Calculated properties

We ran HSE06@PBE on 8H-zinc sulfide (-2% equibiaxial strain in (0001)) and found that its calculated smallest direct gap is 3.453 eV. Measurements on unstrained ZnS (8H, P63mc) find a band gap of 3.83 eV.
When LaMnSi2 [Cmcm] (+2.4% biaxial strain in the (100) plane) is calculated with RPBE, the density of states within about 0.2 eV of the Fermi level is 0.393 states/eV per atom, the spin polarisation near the Fermi level is -11.17 % and the largest spin moment on one atom is 1.991 μB. When unstrained LaMnSi2 (Cmcm) is measured, the ordered moment is 2.07 μB (for Mn, 2 K, neutron powder diffraction).
We ran r2SCAN on In₂GaAs₃ [Imm2] (+6.75% [001]/[100] shear strain) (remark: doubtful: the gap is so narrow that the bands may be crossed or inverted) and found that its calculated smallest direct gap is 0.150 eV.
When CuAu-I ordered In₀.₅Ga₀.₅As [P-4m2] (-1.5% equibiaxial strain in (001)) is calculated with vdW-DF-C09, the energy relative to the unstrained cell is 3.183 meV/atom and the mean in-plane stress, positive in tension is -1.354 GPa.
We ran HSE06@PBE on an ultrathin sheet of SnTe (tin telluride) and found that its calculated band gap is 1.01 eV.
We ran PET-OMat-S (machine-learned potential) on SnSi5Ge6 [Pmm2] and found that its elastic Debye temperature is 388.2 K.
We ran PBEsol on YNbO4 [P-421m] and found that its density is 5.244 g/cm³, its mean distance to the nearest neighbour is 2.004 Å, its lattice constant a is 4.868 Å, its lattice constant c is 6.570 Å and its mean distance from the Y site to its 6 nearest neighbours is 2.240 Å. Experiment gives YNbO4 (C2/c) a density of 5.52 g/cm³.
When TaTi₃Si₄ [Pmmm] (+1.6% equibiaxial strain in (001)) is calculated with PBE, the density of states within about 0.2 eV of the Fermi level is 0.635 states/eV per atom, the energy relative to the unstrained cell is 3.214 meV/atom and the mean in-plane stress, positive in tension is 2.419 GPa.
We ran r2SCAN on Sr3HfTi2O9 [P4/mmm] (+0.5% biaxial strain in the (100) plane) and found that its lattice constant c is 11.95 Å, its density is 5.918 g/cm³, its mean distance to the nearest neighbour is 2.132 Å, its shortest distance from Hf to its first shell of neighbours is 1.992 Å, its longest distance from Hf to its first shell of neighbours is 2.092 Å and its strain normal to the (100) plane is -0.262 %.
When In₂GaPAs₂ [Cm] is calculated with MACE-MPA-0 (machine-learned potential), the elastic Debye temperature is 254.6 K.
We ran PBE on an ultrathin sheet of PbSnO₂ (remark: doubtful) and found that its ionization energy is 5.54 eV.
When Si₃N₄ (silicon nitride) [P6₃/m] (at a pressure of 20 GPa, P63 starting geometry) is calculated with PBEsol+D3(BJ), the volume is 9.6 Å³ per atom. Experiment gives Si3N4 (P63/m) at ambient pressure a volume of 10.42 Å³/atom (diffraction).
We ran HSE06 on RbZn4As3 [P4/mmm] (-1.6% uniaxial strain along [110]) and found that its calculated band gap is 0.72 eV. As measured, unstrained RbZn4As3 (P4/mmm) has a band gap of 0.58 eV (polycrystal, Arrhenius fit of intrinsic resistivity above 595 K).
When Ta₂O₅ (tantalum pentoxide) [Cmmm] (ε_[010] = +1%, uniaxial) is calculated with PBE (remark: without LO-TO splitting), the highest zone-center phonon is 811 cm⁻¹.
We ran PBE on Ti [Fm-3m] and found that its volume is 17.3 Å³ per atom. When Ti (P63/mmc) is measured, the volume is 17.66 Å³/atom (diffraction).
We ran PET-MAD-S 1.6 (machine-learned potential) on Ti₄GeC₃ [P-43m] (remark: without LO-TO splitting) and found that its highest zone-center phonon is 611 cm⁻¹.
When Pb2BiTaO6 [Amm2] is calculated with r2SCAN, the formation energy is -1.83 eV per atom.
We ran PBEsol0 on AlNbO4 [P-4m2] and found that its calculated smallest direct gap is 4.338 eV.
We ran LDA on TlO₄Cl [F-43m] and found that its volume is 16.1 Å³ per atom. Experiment gives it a volume of 18.36 Å³/atom (diffraction).
We ran r2SCAN on Zr₃Si₃N₈ [R3] and found that its calculated band gap is 2.83 eV.
When Ag₂Cu₂OS [Cmm2] (uniaxial ε_[100] = -3%, ε⊥ = 0) is calculated with B3LYP, the calculated band gap is 2.23 eV.
We ran MACE-MPA-0 (machine-learned potential) on BiO2 [Fm-3m] and found that its volume is 14.2 Å³ per atom. In experiments on BiO2 (P21/m), the volume is 23.80 Å³/atom (298 K, diffraction).
We ran PBE0 on ordered PbSe₀.₅Te₀.₅ [P3m1] and found that its calculated smallest direct gap is 2.167 eV. Experiment gives PbSe0.5Te0.5 (alloy, Fm-3m) a band gap of 0.3 eV (300 K, optical gap).
We ran PBE on LuNi₂B₂Ge [I4/mmm] (remark: doubtful: it includes the strain energy of another functional's geometry) and found that its formation energy is -0.09 eV per atom.